Simulation summary

In the lab, LaGaO3 (Pnma) shows a volume of 11.78 Å³/atom (diffraction). orthorhombic LaGaO3 was studied in r2SCAN, where its volume equals 11.8 Å³/atom. Zr2TaNb2Al15 (I4/mmm, #139) was studied in r2SCAN, where its volume equals 16.4 Å³/atom. Ti5Ru6Bi2 (I4/mmm, #139) was studied in r2SCAN, where its volume equals 16.9 Å³/atom. In3Hf4O12 (R3, #146) was studied in PBEsol, where its volume equals 12.3 Å³/atom. Within r2SCAN, pyrochlore Y2Hf2O7 is found to have a volume of 13.0 Å³/atom. When AlTaO4 (Pbcn) is measured, the volume is 10.06 Å³/atom (diffraction). AlTaO4 (Pbcn, #60) was studied in r2SCAN, where its volume equals 10.0 Å³/atom. Within r2SCAN, Y4HfN5 (I4/m) is found to have a volume of 13.9 Å³/atom. NaLi2LuF6 (R3, #146) was studied in r2SCAN, where its volume equals 11.8 Å³/atom. Within r2SCAN, Ti4GaC3 (P63/mmc) is found to have a volume of 11.9 Å³/atom. Hf2SnO6 (P4_2/mnm, #136) was studied in r2SCAN, where its volume equals 12.4 Å³/atom. As measured, Zr2Si (I4/mcm) has a volume of 19.29 Å³/atom (diffraction). Within r2SCAN, Zr2Si (I4/mcm) is found to have a volume of 19.4 Å³/atom. Within r2SCAN, YHf6Ru4Al (P4/mmm, #123) is found to have a volume of 18.8 Å³/atom. Within PBEsol, CaCo2O4 (Pmmn) is found to have a volume of 10.5 Å³/atom. Within r2SCAN, Ti4GaC5 (P3m1, #156) is found to have a volume of 10.6 Å³/atom. Within r2SCAN, SrThN2 (R-3m) is found to have a volume of 18.3 Å³/atom. Experimentally, NbN (P-6m2) has a volume of 10.44 Å³/atom (diffraction). Within r2SCAN, WC-type NbN is found to have a volume of 10.9 Å³/atom.